DFT results

r²SCAN gives InAlS3 (R3c, No. 161) (-1.5% uniaxial strain along [0001]) a volume of 19 Å³/atom.

r²SCAN gives hexagonal tungsten carbide (-3% biaxial strain in the (11-20) plane) a volume of 10 Å³/atom. When unstrained WC (P-6m2) is measured, the volume is 10.32 Å³/atom (diffraction).

HSE gives Cd3ZnS2Te2 (P3m1) (at 3 GPa) a volume of 27 Å³/atom.

PET-OMAD-S (machine-learned potential) predicts that ordered HgPbS0.5Se0.5Te (Cmm2, No. 35) has a volume of 35 Å³/atom.

r²SCAN gives Sc2SbAsO6 (R3m, No. 160) (+0.8% biaxial strain in the (10-10) plane) a volume of 15 Å³/atom.

r²SCAN predicts that ordered Ga2Se0.5S1.5Te (Cm, No. 8) has a volume of 27 Å³/atom.

r²SCAN predicts that FeGa2Te4 (P-42m, No. 111) (remark: not the ground state) has a volume of 31 Å³/atom.

PET-MAD-S 1.6 (machine-learned potential) gives Li2SnF6 (P-31m) a volume of 11 Å³/atom.

LDA predicts that 2H-silicon has a volume of 20 Å³/atom. As measured, Si (Fd-3m) has a volume of 20.02 Å³/atom (298 K, diffraction).

HSE gives AlPt (Pmma) a volume of 14 Å³/atom.

r²SCAN predicts that ZnCuSi (F-43m, No. 216) has a volume of 15 Å³/atom.

PET-OMat-S (machine-learned potential) gives Y2HfP3 (I4/mmm, No. 139) a volume of 21 Å³/atom.

HISS gives SnHfO4 (Pmmm) a volume of 12 Å³/atom.

GGA-PBEsol gives Li2ThGeS4 (P2/m) a volume of 20 Å³/atom.

HSE predicts that spinel cadmium indate (Fd-3m, No. 227) has a volume of 14 Å³/atom. Experimentally, it has a volume of 13.75 Å³/atom (diffraction).

HSE predicts that ordered In0.5Al0.5Sb (P-4m2, No. 115) has a volume of 32 Å³/atom.

r²SCAN gives Zr2Ni2Sn (Cmmm, No. 65) (-0.75% biaxial strain in the (010) plane) a volume of 17 Å³/atom. Experimentally, unstrained Zr2Ni2Sn (P4/mbm) has a volume of 17.05 Å³/atom (diffraction).

PET-OMAD-S (machine-learned potential) predicts that MgAuZn2Se4 (I-42m) (-1.2% biaxial strain in the (001) plane) has a volume of 24 Å³/atom.

GGA-PBEsol gives PbHgS2 (P-3m1, No. 164) a volume of 23 Å³/atom.

r2SCAN+D3(BJ) gives InGa7Se6S2 (P3m1) (at 2 GPa) a volume of 23 Å³/atom.

r2SCAN+D3(BJ) predicts that gallium(III) selenide (Cmc21, No. 36) has a volume of 23 Å³/atom. Measurements on Ga2Se3 (Cc) find a volume of 24.56 Å³/atom (diffraction).

r²SCAN predicts that ordered CuIn0.5Ga0.5SeO (Fmm2, No. 42) has a volume of 17 Å³/atom.

HSE predicts that Ca2MgIn3Zn4 (C222, No. 21) has a volume of 23 Å³/atom.

r²SCAN predicts that high-temperature hexagonal barium aluminate has a volume of 15 Å³/atom. Experimentally, it has a volume of 14.88 Å³/atom (diffraction).